When CaZrBi2 in R-3m, no. 166 (ε_[1-100] = +2.4%, uniaxial) is calculated with HSE12s, the calculated band gap is 0.00 eV.
In the lab, CdIn2Se4 (α, P-42m) shows a band gap of 1.48 eV (indirect, optical absorption). When CdIn2Se4 in I4/m, no. 87 is calculated with HSE06, the calculated band gap is 1.84 eV.
Experimentally, Ca2Sn (Pnma) has a band gap of 0.9 eV (298 K). We ran mBEEF on cubic Ca2Sn in Fm-3m and found that its calculated band gap is 0.99 eV.
When NbTe2Br2 in P-1, no. 2 (biaxially strained by +1.5% in the (001) plane) is calculated with GLLB-SC, the calculated band gap is 1.01 eV.
We ran HSE12 on Ca3PbF8 in Pm-3m and found that its calculated band gap is 6.88 eV.
When NaAg3HfS4 in P-43m is calculated with ωB97X, the calculated band gap is 6.80 eV.
When In2Ga2SSe3 in Pm, no. 6 is calculated with HSE06+D3(BJ), the calculated band gap is 1.43 eV.
In experiments on CdSiP2 (I-42d), the band gap is 2.2 eV (chalcopyrite, 298 K). We ran HSE06 on CdSiP2 in I-42d and found that its calculated band gap is 2.01 eV.
We ran PBEsol on Al5P2As2Bi in R3m and found that its calculated band gap is 0.00 eV.
Experiment gives Ga2AsP (alloy, F-43m) a band gap of 2.0 eV (300 K). When CuAu-ordered Ga2AsP in P-4m2, no. 115 ((1+1) SL) is calculated with HSE06, the calculated band gap is 1.92 eV.
We ran SG4 on RbNaMg2P2 in P4mm, no. 99 and found that its calculated band gap is 1.23 eV.
When Na2CdSnSe4 in I-4, no. 82 is calculated with HSE06, the calculated band gap is 2.31 eV.
When MgScCo2Ni2 in Imm2, no. 44 is calculated with r2SCAN, the calculated band gap is 0.00 eV.
When SrNi2Si2 in I4/mmm is calculated with optB88-vdW, the calculated band gap is 0.00 eV.
When TiSn3S6Se2 in C2/m, no. 12 is calculated with GW (G0W0 from r²SCAN), the calculated band gap is 1.10 eV.
We ran mTASK on I8BrCl3 in P1, no. 1 (biaxially strained by -0.75% in the (100) plane) and found that its calculated band gap is 2.15 eV.
When AgZnAsO4 in I-4, no. 82 (biaxially strained by +0.75% in the (001) plane) is calculated with r2SCAN (remark: doubtful: two programs disagree under PBEsol), the calculated band gap is 1.51 eV.
When Pt2IrZn in Cmmm, no. 65 is calculated with HSE06, the calculated band gap is 0.00 eV.
We ran HSE06 on RuPtAgAl in F-43m and found that its calculated band gap is 0.00 eV.
We ran PBEsol on Zn3Cu in P63/mmc and found that its calculated band gap is 0.00 eV.
When HgZn3Te4 in P-43m, no. 215 is calculated with B3LYP+SOC, the calculated band gap is 1.12 eV.
When PtNO2F6 in Cmmm, no. 65 (3 GPa) is calculated with optPBE-vdW, the calculated band gap is 0.00 eV.
When InGaAl2P4 in P3m1, no. 156 is calculated with HISS, the calculated band gap is 2.33 eV.
When Y2LiSn in P4/mmm, no. 123 is calculated with HSE06, the calculated band gap is 0.00 eV.
We ran LDA on CsRbHOI in Cm, no. 8 (remark: doubtful: the cells may differ in a second way, such as a distortion that only some of them made, so their differences needn't come from the stated change) and found that its calculated band gap is 2.97 eV.
When Sr2GeO4 in I4/mmm (+2% biaxial strain in the (001) plane, other dimensions held) is calculated with HSE06, the calculated band gap is 4.26 eV.
When ScKTe2 in R3m is calculated with HSE06, the calculated band gap is 1.78 eV.
We ran HSE06 on ScRh2Si2 in I4/mmm, no. 139 (fixed ScCu2Si2 cell) and found that its calculated band gap is 0.00 eV.
We ran ωB97X on Cd2SeTe in Pmm2, no. 25 and found that its calculated band gap is 5.26 eV.
We ran HSE06 on HfIn2 in P4/mmm and found that its calculated band gap is 0.00 eV.
We ran evGW@r²SCAN on NaH3N3C3O3Cl in R3m (-1.5% biaxial strain in the (0001) plane) and found that its calculated band gap is 9.50 eV.
We ran PBEsol on Pt4Pd4MgCd in C2/m, no. 12 (remark: doubtful: it relaxed to a cell whose proportions differ from the given one's by over 8%) and found that its calculated band gap is 0.00 eV.